| compound | symmetry | functional | remark | highest zone-center phonon [cm⁻¹] | observed |
|---|---|---|---|---|---|
| SnTeS4 | P2/m | r2SCAN+rVV10 | has imaginary modes; without LO-TO splitting | 329 | - |
| BaAuSn₃ | #107 | DFT-r2SCAN | without LO-TO splitting | 161 | - |
| Sr₂InTeS₅ | #36 | r2SCAN+rVV10 | has imaginary modes; without LO-TO splitting | 344 | - |
| Pd₁₃Te₃ | #227 | DFT-r2SCAN | without LO-TO splitting | 200 | - |
| manganese(II) bromide (MnBr₂) | #166 | r2SCAN+U+rVV10 | without LO-TO splitting | 215 | - |
| vacancy-ordered double perovskite rubidium hexachlorotellurate | - | r2SCAN+rVV10 | without LO-TO splitting | 297 | highest zone-centre phonon 300 cm⁻¹ (powder, Raman) |
| TlPbYCl₆ | #163 | r2SCAN+rVV10 | has imaginary modes; without LO-TO splitting | 275 | - |
| Mg₅VO₆ | #12 | r2SCAN+U | without LO-TO splitting | 586 | - |